First-principles data

Si39BC39Sb (P1) by r2SCAN meta-GGA → formation energy from the elements -0.2 eV atom⁻¹
Ag2BiBrF4 (C2/m) by HSE06 hybrid DFT → formation energy from the elements -1.6 eV atom⁻¹
MgAgAl (Cmcm) by r2SCAN meta-GGA → formation energy from the elements -0.2 eV atom⁻¹
Cu2InGaO4 (P-3m1) by HSE06 hybrid DFT → formation energy from the elements -1.3 eV atom⁻¹
Sc3CoSi2 (Pnma) by r2SCAN meta-GGA → formation energy from the elements -0.7 eV atom⁻¹
Mg4UON4 (I4/m) by r2SCAN meta-GGA → formation energy from the elements -1.6 eV atom⁻¹
CsGaSi3P4 (P21/m) by vdW-DF-cx → formation energy from the elements -0.3 eV atom⁻¹
Ba3NF3 (R-3) by r²SCAN+rVV10 → formation energy from the elements -2.9 eV atom⁻¹
Lu2Hf2ZrC2N3 (I4/mmm) by r2SCAN meta-GGA → formation energy from the elements -1.6 eV atom⁻¹
TaS2Cl2 (P-1) by r2SCAN meta-GGA → formation energy from the elements -1.2 eV atom⁻¹
Ta3Zn2N2 (P63/mmc) by r2SCAN meta-GGA → formation energy from the elements -0.7 eV atom⁻¹
BeCoRhO4 (P4122) by r2SCAN meta-GGA → formation energy from the elements -1.6 eV atom⁻¹
Sn8W8O33 (P1) by r²SCAN+U → formation energy from the elements -1.9 eV atom⁻¹
V2O5 (P-4m2) by r2SCAN meta-GGA → formation energy from the elements -2.5 eV atom⁻¹; vs measured: V2O5 (Pmmn): formation enthalpy -370.6 kcal/mol (298.15 K)
KSnSiP2 (C2/m) by r²SCAN+rVV10 → formation energy from the elements -0.4 eV atom⁻¹
TlGa2(OH)6F3 (P-3c1) by HSE06+D3 → formation energy from the elements -1.5 eV atom⁻¹
La2Sn3N6 (C2/m) by r2SCAN meta-GGA → formation energy from the elements -0.4 eV atom⁻¹
NaMg7Zn15GaN16 (P3m1) by r²SCANh → formation energy from the elements -0.3 eV atom⁻¹
Ti7MoN8 (P-43m) by r2SCAN meta-GGA → formation energy from the elements -1.7 eV atom⁻¹
SrNiO2 (P21/c), non-spin-polarized by r2SCAN meta-GGA → formation energy from the elements -2.1 eV atom⁻¹
yttrium scandium gallium garnet (Ibca) by r2SCAN meta-GGA → formation energy from the elements -3.2 eV atom⁻¹
corundum-type Mg4Nb2O9 by r2SCAN meta-GGA → formation energy from the elements -3.0 eV atom⁻¹; vs measured: formation enthalpy -4424 kJ/mol (powder, DSC heat of reaction of MgO with Nb2O5)
RbSc8Cl8 (R-3m) by DFT (PBEsol) → formation energy from the elements -1.5 eV atom⁻¹
Na6CrO4(O2)2 (P21/m) by HSE06 hybrid DFT → formation energy from the elements -1.4 eV atom⁻¹